First-principles data

crystal  space group  method  remark  heat of formation [eV per atom]  measured
platinum(IV) oxide  Fm-3m, No. 225  vdW-DF-cx  -  -0.37  PtO2 (phase not stated): formation enthalpy -134 kJ/mol (298 K)
TiPtSi4  Amm2  RPBE  doubtful: it includes the strain energy of another functional's geometry  -0.18  -
Al8Te3Se3S2  Pm, No. 6  PBE+D3  doubtful: it includes the strain energy of another functional's geometry  -0.59  -
Al3As2Sb  P3m1, No. 156  r²SCAN+D3(BJ)  -  -0.42  -
V5FeO9F3  Amm2  PBE+U  -  -2.51  -
L10 NbIr  -  GGA-PBE  -  -0.54  -
NaLiZr4O8  F-43m, No. 216  GGA-PBEsol  doubtful: it includes the strain energy of another functional's geometry  -2.97  -
Si2CGe  P-4m2, No. 115  r2SCAN meta-GGA  -  0.28  -
Nb3MoRu5Co3  Pmm2, No. 25  WC  doubtful: it includes the strain energy of another functional's geometry  -0.09  -
Nb2TaCN2  P3m1  RPBE  doubtful: it includes the strain energy of another functional's geometry  -0.75  -
titanium orthosilicate  Cmmm, No. 65  GGA-PBE  -  -2.77  -
ScSbTe3  R3m  PBE+D3(BJ)  -  -0.66  -
Li2Au  I4/mcm, No. 140  MACE-MPA-0 (machine-learned potential)  -  -0.43  -
Mg3Hg5S7Se  P3m1, No. 156  LAK  doubtful: it includes the strain energy of another functional's geometry  -0.64  -
In3AlP4  Amm2  PET-MAD-S 1.6 (machine-learned potential)  -  -0.45  -
strontium disilicide  I4/mmm, No. 139  DFT-LDA  doubtful: it includes the strain energy of another functional's geometry  0.10  SrSi2 (I41/amd): formation enthalpy -120.9 kJ/mol (298 K, Knudsen effusion mass spectrometry and weight loss)
NbPBr  P-6m2, No. 187  PBE+D3(BJ)  -  -0.44  -
SrFePb2S6  I-42m, No. 121  GGA-PBEsol  doubtful  -0.25  -
Pb2ZrNbO6  P4mm, No. 99  MACE-MPA-0 (machine-learned potential)  -  -2.33  -
Sc2SeTe2  R-3m, No. 166  MACE-MPA-0 (machine-learned potential)  doubtful: it includes the strain energy of another functional's geometry  -1.32  -
Sr2ZrNbO6  P4/mmm, No. 123  GGA-PBEsol  -  -3.15  -
Zn6Te5Se  P31m, No. 157  GGA-PBEsol  -  -0.43  -
SrPbZr2O6  I-42m  vdW-DF2  doubtful: it includes the strain energy of another functional's geometry  -3.24  -
SbFeO3  P4mm, No. 99  r2SCAN meta-GGA  doubtful: it includes the strain energy of another functional's geometry  -1.43  -
niobia  I4/mmm, No. 139  r²SCAN+rVV10  doubtful: it includes the strain energy of another functional's geometry  -2.77  Nb2O5 (phase not stated): formation enthalpy -463.2 kcal/mol (298 K)
Mo4AlSe8  R3m, No. 160  PET-OMat-S (machine-learned potential)  doubtful  -0.65  -
Ga2NSb  P3m1, No. 156  r2SCAN meta-GGA  -  -0.10  -
CoAuSi2  Pmn2_1, No. 31  PET-OMat-S (machine-learned potential)  -  -0.11  -
Au4N3F3  C2  PET-MAD-S 1.6 (machine-learned potential)  -  0.33  -
In5AlSb6  Immm, No. 71  TPSS  doubtful: it includes the strain energy of another functional's geometry  0.05  -
Ta4WZrC6  P3m1, No. 156  PET-OMAD-S (machine-learned potential)  -  -0.61  -
Cs4IrPtF12  P-3m1, No. 164  PW91  doubtful: it includes the strain energy of another functional's geometry  -2.38  -